Simulation summary

Crystal & Symmetry & System & Method & Remark & Result & expt. \\
\hline
niobium triselenide (NbSe$_{3}$) & P2$_{1}$/m, #11 & - & rVV10 & - & compression modulus 45 GPa & - \\
TiNiSb & F-43m & - & rVV10 & - & formation energy per atom -0.40 eV/atom & - \\
B2 MgAg & Pm-3m & - & revPBE+D3 & - & formation energy per atom -0.28 eV/atom & formation enthalpy = -36.9 kJ/mol (273 K, tin solution calorimetry) \\
Li3NiCoMnO6 & C2 & - & PBE+D3 & the highest of several in any direction & LO(Γ) frequency 630 cm⁻¹ & - \\
D024 TiPd$_{3}$ & - & - & DFT (PBE) & - & formation energy per atom -0.65 eV/atom & formation enthalpy = -260 kJ/mol \\
Cu$_{2}$MnAl Heusler alloy & Fm-3m, #225 & - & B3LYP & - & spin magnetic moment of Mn 3.90 μ_B & ordered moment = 3.7 μB (for Mn, 77 K, neutron diffraction) \\
NaCl-type cerium(III) nitride & - & - & r²SCANh & - & volume 17.1 Å^3/atom & volume = 15.73 Å³/atom (diffraction) \\
PdPb$_{2}$ intermetallic & I4/mcm, #140 & - & vdW-DF3-opt2 & - & v$_{L}$ 2.84 km s⁻¹; transverse sound velocity v$_{t}$ 1.25 km s⁻¹; Debye temperature 146 K & Debye temperature = 152 K (calorimetric, low-temperature specific heat) \\
monoclinic strontium chromate(VI) & - & - & rev-vdW-DF2 & - & calculated band gap 2.74 eV & band gap = 2.44 eV \\
RuIn$_{3}$ intermetallic & P4$_{2}$/mnm, #136 & - & AM05 & - & a-axis lattice constant 6.976 angstrom; c-axis length 7.231 angstrom & a = 6.995, c = 7.236 Å (powder X-ray diffraction) \\
NaCl-type potassium iodide & - & geometry from r2SCAN plus rVV10 nonlocal correlation & r²SCAN with spin-orbit coupling, by independent particles and with the shift to HSE06's gap, where absorption reaches 1 per μm & - & calculated E$_{g}$^opt 4.74 eV & band gap = 6.3 eV \\
α-chromium sesquioxide & - & - & r²SCANh & - & a-axis lattice constant 4.946 angstrom; c-axis length 13.593 angstrom & a = 4.961 Å (corundum, 298 K) \\
Ba3MgSb2O9 & P63/mmc & - & r2SCAN meta-GGA & of the electrons alone, at long wavelengths & refraction index 1.92; Δn 0.0293 & - \\
wakefieldite-(Nd) (neodymium orthovanadate) & - & - & BEEF-vdW & - & volume 15.0 Å^3/atom & volume = 14.39 Å³/atom (diffraction) \\
pyrite FeS2 & Pa-3 & - & revTPSS & - & formation energy per atom -0.53 eV/atom & formation enthalpy = -178.2 kJ/mol (pyrite, 298.15 K) \\
1T-hafnium(IV) telluride & - & - & PBE0 & - & calculated band gap 0.70 eV & - \\